HSE run on PtB in I41/amd finished: calculated band-gap energy = 0.00 eV
SCAN run on IrF4 (iridium(IV) fluoride) in Fdd2, orthorhombic finished: maximum spin magnetic moment on a single atom = 0.699 Bohr magnetons
HSE run on YRu3AlSn in P6/mmm finished: DOS within ~0.4 eV of EF = 0.608 states/eV per atom
HSE run on ordered Hg0.75Zn0.25S0.25Te0.75 in R3m, rhombohedral finished: atomic volume = 31.2 Å3/atom
HSE06+BSE run on Bi2O6SnZr in R3, rhombohedral, under +4.5% shear between [0001] and [1-100] finished: 589 nm refractive index with excitonic contributions included = 2.859
HSE03 run on GdPd2Si2 in I4/mmm, tetragonal, -3% axial strain in the [001] direction finished: total magnetic moment per atom = 1.41 μB per atom
HSE run on MnNi7 in Im-3m, cubic (remark: doubtful) finished: atomic volume = 11.8 Å3/atom
GW (G0W0 from HSE06) run on 1T-platinum disulphide finished: calculated band-gap energy = 1.52 eV; vs measured: band gap 0.7 eV (powder, quoted from Hulliger)
GGA-PBEsol run on Cl5Cs2In in P4/mmm, tetragonal, +1% axial strain in the [100] direction (remark: doubtful) finished: reciprocal of the direction-averaged inverse hole effective mass = 1.615 m0
HSE run on Sc5Co4Sb in P4/mmm, no spin (remark: doubtful: it includes the strain energy of another functional's geometry) finished: relative energy (reference: run with ferromagnetic initial moments) = 465.1 meV per Co atom
PBEsol+D3 run on AsS2 in C2/m, +2% uniaxial strain along [010], other dimensions held finished: calculated Eg (direct) = 1.514 eV
GGA-PBEsol run on NbPt in R-3m finished: shear sound speed (polycrystalline) = 2.433 km s⁻¹, Debye characteristic temperature from elastic data = 322.5 K
SOGGA run on Al2LaLi3 in P6/mmm, hexagonal, +0.5% axial strain in the [11-20] direction (remark: doubtful: the cells may differ in a second way, such as a distortion that only some of them made, so their differences needn't come from the stated change) finished: DOS within ~0.2 eV of EF = 0.701 states/eV per atom
HSE06+D3(BJ) run on F3Kr in P21/c, monoclinic finished: softest optical mode frequency at q = 0 (negative if unstable) = 24.93 cm^-1
GGA-PBEsol run on CoFeGe3Mn3 in P6322, hexagonal finished: a-axis length = 6.944 angstrom, cell parameter along the c axis = 4.810 angstrom, D_calc = 8.225 g cm⁻³, average nearest-neighbor distance ⟨dNN⟩ = 2.406 angstrom
DFT-LDA run on AgNi3Ti8 in P4/mmm, tetragonal finished: DOS within ~0.4 eV of EF = 0.847 states/eV per atom
r²SCAN run on CTa2Ti in Cmmm, orthorhombic finished: formation energy per atom = -0.42 eV atom⁻¹
SevenNet-l3i5 (machine-learned potential) run on NiPd2Sn4 in R-3m, rhombohedral (remark: without LO-TO splitting) finished: top zone-centre optical mode = 207 cm^-1
PET-OMat-S (machine-learned potential) run on YZn3Al2 in Cmmm finished: atomic volume = 17.9 Å3/atom
r2SCAN+SOC run on Ga2LaZn4 in Cmmm, orthorhombic, P = 10 GPa finished: DOS within ~0.2 eV of EF = 0.267 states/eV per atom
HSE run on SnSeTe in C2/m, -0.5% biaxial strain in the (100) plane finished: calculated band-gap energy = 0.00 eV
HSE run on cadmoselite (cadmium(II) selenide), +1.2% axial strain in the [1-100] direction finished: atomic volume = 29.1 Å3/atom; vs measured: unstrained CdSe (P63mc): volume 28.05 Å³/atom (diffraction)
GGA-PBEsol run on Cs3KRb2S6 in Imm2 finished: atomic volume = 38.2 Å3/atom
GGA-PBEsol run on HgRhSi2 in P4/nmm, tetragonal finished: atomic volume = 16.0 Å3/atom